Calculated properties

HSE06 gives CuInCl4 (space group I-4) (remark: doubtful: it relaxed to a cell whose proportions differ from the given one's by over 8%) a lowest optical phonon frequency at Γ (imaginary shown as negative) of 46.05 cm^-1.

HSE06 gives tetragonal CaPb2SnTe4 (space group P4/mmm, tetragonal) a volume per atom of 33.6 Å^3/atom.

PBEsol+DMFT gives Cu2MnSnSSe3 (space group Cm) a largest screened d-shell local moment in the paramagnetic phase of 4.455 Bohr magnetons and an instantaneous d-shell moment (maximum over sites) of 4.501 Bohr magnetons.

Experimentally, NbTe2 (C2/m) has a density of 7.6 g/cm³. r2SCAN+rVV10 predicts that rhombohedral NbTe2 (space group R3m, rhombohedral) has a calculated density of 7.109 g/cm³, an average nearest-neighbor distance of 2.799 Å, an a-axis lattice constant of 3.690 Å, a length of lattice vector c of 20.69 Å and an average Nb-site bond length (6 nearest neighbors) of 2.800 Å.

N12 predicts that rhombohedral SrAg2Se2 (space group R-3m, rhombohedral) (remark: without LO-TO splitting) has an ω_max(Γ) of 144 cm^-1.

In the lab, PbO (P4/nmm) shows a smallest direct gap of 2.84 eV (300 K, optical absorption). HISS predicts that alpha-PbO has a calculated lowest direct bandgap of 3.716 eV.

optB88-vdW predicts that orthorhombic K2AuBr2Cl2 (space group Cmmm, orthorhombic) has a volume per atom of 30.7 Å^3/atom.

SOGGA gives AgSiP (space group R3m) a volume per atom of 19.8 Å^3/atom.

HSE06 gives tetragonal SnZn4Se5 (space group I-4m2, tetragonal) a volume per atom of 25.6 Å^3/atom.

OFR2 gives trigonal In3Ga5As8 (space group P3m1, trigonal) (remark: doubtful: it includes the strain energy of another functional's geometry) a heat of formation of -0.32 eV/atom.

HSE06 predicts that LaSbO4 (space group I41/a) (remark: without LO-TO splitting) has an ω_max(Γ) of 756 cm^-1.

rVV10 gives low-pressure Mg3BN3 (under biaxial strain of +1.5% in the (0001) plane, other dimensions fixed) (remark: without LO-TO splitting) an ω_max(Γ) of 1770 cm^-1.

r²SCAN gives tetragonal RbLi2OCl (space group P4/mmm, tetragonal) an electron band mass of 0.50 m_0.

PBEsol predicts that Mo2WRu3Ni6 (space group C2/m) (-3.6% biaxial strain in the (001) plane) has a lowest optical phonon frequency at Γ (imaginary shown as negative) of 93.97 cm^-1.

r²SCAN gives tetragonal SiGe4C (space group I-4m2, tetragonal) (under 3 GPa) a lowest optical phonon frequency at Γ (imaginary shown as negative) of 87.19 cm^-1.

PBEsol gives hexagonal Mg4IrRhGe2 (space group P-6m2, hexagonal) a compression modulus of 103 GPa.

HISS predicts that Ti3AlN (space group Pm-3m) has a volume per atom of 13.6 Å^3/atom.

PET-MAD-S 1.6 (machine-learned potential) predicts that hexagonal RbCsSc2Se4 (space group P-6m2, hexagonal) has a heat of formation of -1.86 eV/atom.

HSE06 predicts that monoclinic Sn2TaNbO7 (space group Cm, monoclinic) (remark: doubtful: it includes the strain energy of another functional's geometry) has an energy of mixing ΔE_mix (reference states: Sn2Nb2O7 and Sn2Ta2O7, both in space group C2/m) of 0.211 meV atom⁻¹.

r²SCAN predicts that tetragonal TiNbSb (space group I4mm, tetragonal) has an a-axis lattice constant of 3.546 Å, a length of lattice vector c of 8.870 Å, a calculated density of 7.817 g/cm³ and an average nearest-neighbor distance of 2.900 Å.

SevenNet-l3i5 (machine-learned potential) gives tetragonal MgTi2Au3 (space group P4/mmm, tetragonal) (remark: doubtful: it relaxed to a cell whose proportions differ from the given one's by over 8%) a volume per atom of 17.9 Å^3/atom.

PET-MAD-S 1.6 (machine-learned potential) predicts that HgInPTe (space group R3m) has a volume per atom of 29.9 Å^3/atom.

Experiment gives unstrained Nb3Si (Pm-3m) a volume of 18.79 Å³/atom (diffraction). MS-PBEl gives A15 Nb3Si (space group Pm-3n, cubic) (-0.5% uniaxial deformation along [110]) a volume per atom of 16.4 Å^3/atom.

PBEsol gives rhombohedral Ga3Al2P2As3 (space group R3m, rhombohedral) a heat of formation of -0.41 eV/atom.